According to DFT-HSE06, Sc5AuCu4O10 (P6_3/mmc, no. 194) has a V/N of 13.0 Å³/atom.

At the r2SCAN+rVV10 level, InRhGe (P4/nmm, no. 129) (non-spin-polarized) shows a V/N of 17.9 Å³/atom.

According to DFT-r2SCAN, calcite LuBO3 (R-3c) has a V/N of 11.3 Å³/atom. When it is measured, the volume is 11.31 Å³/atom (diffraction).

According to DFT-r2SCAN, SiB3CP3 (P3m1, no. 156) has a V/N of 11.4 Å³/atom.

At the DFT-r2SCAN level, half-Heusler BiCuMg shows a V/N of 21.4 Å³/atom.

According to DFT-r2SCAN, RbZn2Se2O7H (P-1, no. 2) has a V/N of 15.2 Å³/atom.

According to DFT-r2SCAN, Rh2SrP2 (I4/mmm, no. 139) has a V/N of 18.5 Å³/atom.

At the DFT-r2SCAN level, CuGdOSe (P4/nmm, no. 129) shows a V/N of 16.7 Å³/atom.

At the r2SCAN+rVV10 level, CaTl2F4 (I4/mmm, no. 139) shows a V/N of 18.1 Å³/atom.

According to r2SCAN+rVV10, YTlO2Br2 (P2_1/m, no. 11) has a V/N of 23.4 Å³/atom.

At the r2SCAN+rVV10 level, Ce4Li2N4Se3 (R-3m, no. 166) shows a V/N of 18.0 Å³/atom.

At the DFT-r2SCAN level, RuU2C2 (I4/mmm, no. 139) (non-spin-polarized) shows a V/N of 14.6 Å³/atom.

According to DFT-r2SCAN, AlTi2C MAX phase (P6_3/mmc, no. 194) has a V/N of 13.9 Å³/atom.

According to DFT-r2SCAN, Sn2Hf2N (P-3m1, no. 164) has a V/N of 20.2 Å³/atom.

According to DFT-r2SCAN, Zr4CuS8 (R-3m, no. 166) (non-spin-polarized) has a V/N of 21.5 Å³/atom.

According to DFT-r2SCAN, SmCo2P2 (I4/mmm) has a V/N of 14.3 Å³/atom.

At the DFT-r2SCAN level, Ta2VB6 (R-3m) shows a V/N of 8.8 Å³/atom.

According to DFT-r2SCAN, AgNi8Ca3 (Cm, no. 8) has a V/N of 14.9 Å³/atom.

According to r2SCAN+rVV10, Au4Ag3Pd2 (Cm, no. 8) has a V/N of 16.5 Å³/atom.

At the r2SCAN+rVV10 level, LiYTe2 (P-3m1) shows a V/N of 28.5 Å³/atom.

At the DFT-r2SCAN level, Bi2HgZr2N (P-3m1, no. 164) shows a V/N of 23.5 Å³/atom.

According to r2SCAN+rVV10, BeZnS2 (P3m1, no. 156) has a V/N of 16.8 Å³/atom.

At the DFT-r2SCAN level, Ga3CuCo (P3m1, no. 156) shows a V/N of 14.0 Å³/atom.

At the r2SCAN+rVV10 level, BaInSiH (R-3m) shows a V/N of 24.9 Å³/atom.

According to r2SCAN+rVV10, Pd3HgTe2 (P-3m1, no. 164) has a V/N of 22.1 Å³/atom.

At the r2SCAN+D4 level, TaNbO5 (Cm) shows a V/N of 13.8 Å³/atom.

According to DFT-r2SCAN, ZrCdRbF7 (Cmcm, no. 63) has a V/N of 16.1 Å³/atom.

According to r2SCAN+rVV10, Ca2MgO2Br2 (P21/m) has a V/N of 22.5 Å³/atom.

At the DFT-PBE level, Pa6Cs2As9 (P-31m, no. 162) shows a V/N of 31.8 Å³/atom.

According to r2SCAN+rVV10, Zn4SiTe6 (P2_1, no. 4) has a V/N of 29.1 Å³/atom.

According to DFT-r2SCAN, IrOsThSiP (P4/nmm, no. 129) has a V/N of 16.9 Å³/atom.

At the DFT-r2SCAN level, La2O2(CN2) (lanthanum dioxymonocyanamide) (C2/m, no. 12) shows a V/N of 15.1 Å³/atom.